G0W0 with spin-orbit coupling run on MgTe (F-43m) finished: calculated band gap = 3.93 eV [lab value: band gap = 3.5 eV (quoted in the Experimental column of Table 1)]
r2SCAN run on O3 Sr1 Zn2 (Cmc21) finished: volume = 14.2 Å³/atom